With PBEsol, we obtain for GaAlP₂ (R3m, rhombohedral) a volume of 20.6 Å³/atom. With PBE, we obtain for Ba2HfVO6 (P4/mmm) a volume of 13.8 Å³/atom. With PBEsol, we obtain for HfTi₂IrSi₄ (Pm, monoclinic) (-1.5% biaxial strain in the (001) plane) a volume of 14.6 Å³/atom. Calculations on SnSiO₄ (P2₁/c, monoclinic) (+1% uniaxial strain along [100]) with LDA yield a volume of 9.7 Å³/atom. With PET-OMat-S (machine-learned potential), we obtain for SiGe (P3m1, trigonal) (+2.4% uniaxial strain along [11-20]) a volume of 22.3 Å³/atom. With PBE+U, we obtain for Rb₃K₃MnO₄ (P6₃mc, hexagonal) a volume of 21.5 Å³/atom. Calculations on Ni2MnTl (Fm-3m) with PET-OMat-S (machine-learned potential) yield a volume of 14.3 Å³/atom. In the lab, ZrSiO4 (I41/amd) shows a volume of 10.97 Å³/atom (diffraction). With PBE, we obtain for zirconium silicate (ZrSiO₄) (I4̄m2, tetragonal) a volume of 11.7 Å³/atom. Calculations on WTeMo₂O₁₂ (I4mm, tetragonal) (+1% biaxial strain in the (001) plane) with SevenNet-l3i5 (machine-learned potential) yield a volume of 14.6 Å³/atom. Calculations on Ti₅WC₃ (Cm, monoclinic) with PET-MAD-S 1.6 (machine-learned potential) yield a volume of 12.9 Å³/atom. With EAM (force field), we obtain for Pd₄FePt₃ (I4/mmm, tetragonal) a volume of 14.2 Å³/atom. Measurements on LaTaO4 (Cmc21) find a volume of 13.61 Å³/atom (diffraction). Calculations on lanthanum tantalate (LaTaO₄) (P4̄m2, tetragonal) with LDA yield a volume of 12.0 Å³/atom. Measurements on unstrained LiGeTaO5 (C2/c) find a volume of 12.53 Å³/atom (293 K, diffraction). Calculations on LiGeTaO5 (C2/c) (+1.2% uniaxial strain along [010]) with PBEsol yield a volume of 12.7 Å³/atom. With PBE+D3(BJ), we obtain for ZrTi₂SnTe₈ (C2/m, monoclinic) (-1.5% uniaxial strain along [010]) a volume of 27.9 Å³/atom. With PET-OMAD-S (machine-learned potential), we obtain for NbTi₃Al₄ (P4/mmm, tetragonal) a volume of 15.9 Å³/atom. Calculations on SnPb₃S₄ (Cmmm, orthorhombic) with PBEsol yield a volume of 25.2 Å³/atom. Calculations on SnBi₂Te₄ (I4̄m2, tetragonal) with PBEsol yield a volume of 34.4 Å³/atom. With PBEsol+D3, we obtain for Ba₂Zn₃As₂O₂ (I4/mmm, tetragonal) a volume of 18.2 Å³/atom. With PET-OMat-S (machine-learned potential), we obtain for Ba₂Ni₅Ge₄ (C2/m, monoclinic) (-1.6% biaxial strain in the (010) plane) a volume of 19.0 Å³/atom. Calculations on Hf4S5Se2Te (Cm) with PBEsol yield a volume of 23.8 Å³/atom. Calculations on HfSnO₄ (P2₁/c, monoclinic) with r²SCAN yield a volume of 12.3 Å³/atom. With PBE, we obtain for TiSiC₂ (P3m1, trigonal) a volume of 11.8 Å³/atom. With PBEsol, we obtain for SiSn (R3m, rhombohedral) a volume of 26.9 Å³/atom. Calculations on LaZn₂Si₂ (Imm2, orthorhombic) with PBEsol yield a volume of 18.2 Å³/atom. As measured, LaAs (Fm-3m) has a volume of 29.09 Å³/atom (diffraction). Calculations on rock-salt lanthanum arsenide (Fm3̄m, cubic) with r²SCAN yield a volume of 29.8 Å³/atom. With EAM (force field), we obtain for NiAg (P4/mmm, tetragonal) a volume of 14.5 Å³/atom. With PBE+D3, we obtain for BiSb₃Se₆ (R3m, rhombohedral) a volume of 27.7 Å³/atom. In experiments on InS (Pnma), the volume is 23.28 Å³/atom (diffraction). With PET-OMat-S (machine-learned potential), we obtain for indium monosulfide (InS) (Pnma, orthorhombic) a volume of 24.3 Å³/atom. Calculations on CdSn₅O₆ (Cm, monoclinic) with MACE-MPA-0+D3(BJ) (machine-learned potential) yield a volume of 18.0 Å³/atom. Calculations on Al₅PAs₄ (R3m, rhombohedral) with GFN1-xTB (tight binding) yield a volume of 21.6 Å³/atom. With PBEsol, we obtain for Cs₂Sn₂Cl₃I₃ (P4̄m2, tetragonal) a volume of 40.8 Å³/atom. Experiment gives Nd2O2Se (P-3m1) a volume of 19.12 Å³/atom (diffraction). Calculations on Nd2O2Se (P-3m1) with SevenNet-l3i5 (machine-learned potential) (remark: not the ground state) yield a volume of 19.7 Å³/atom.